Computed values

r²SCAN predicts that the Ag-Sn compound Ag<sub>5</sub>Sn in #38 has a calculated energy gap of 0.00 eV.
DD-r2SCANH predicts that uranyl oxide in #221 has a calculated energy gap of 3.56 eV. Measurements on UO3 (Pm-3m) find a band gap of 2.17 eV (experimental value quoted from Idriss).
HSE06+D3 predicts that C<sub>18</sub>H<sub>4</sub>F<sub>4</sub>N<sub>4</sub>S<sub>4</sub> in #2 (at a pressure of 4.5 GPa) has a calculated energy gap of 1.55 eV.
LAK gives W<sub>2</sub>Si<sub>3</sub>Ge in #38 (+2.4% uniaxial strain parallel to [100]) a calculated energy gap of 0.00 eV.
GGA-PBEsol gives TiMoMn4 in F-43m (+0.8% biaxial strain in the (001) plane) a calculated energy gap of 0.00 eV.
PBEsol+D3(BJ) predicts that Cu<sub>2</sub>SiSe<sub>3</sub> in #9 (+3% (100) biaxial strain) has a calculated energy gap of 0.16 eV.
r²SCAN predicts that Cu3AsSe4 in I-42m (+1% biaxial strain in the (110) plane) has a calculated energy gap of 0.00 eV. In experiments on unstrained Cu3AsSe4 (I-42m), the band gap is 0.88 eV (298 K).
r2SCAN50 gives ruthenocene (C<sub>10</sub>H<sub>10</sub>Ru) (strained +1.5% in shear between [100] and [001]) a calculated energy gap of 8.44 eV.
rev-vdW-DF2 predicts that V3C2 in Cmcm has a calculated energy gap of 0.00 eV.
DD-r2SCANH gives C<sub>2</sub>H<sub>6</sub>N<sub>10</sub>O<sub>2</sub> in #2 a calculated energy gap of 6.42 eV.
HSE06+D3(BJ) predicts that Zr3Se5Te in R3 (-3% biaxial strain in the (0001) plane) (remark: doubtful) has a calculated energy gap of 0.29 eV.
HSE predicts that the Ta-Ag compound Ta<sub>3</sub>Ag<sub>2</sub> in #139 (constrained to the Ta<sub>3</sub>Cu<sub>2</sub> lattice) has a calculated energy gap of 0.00 eV.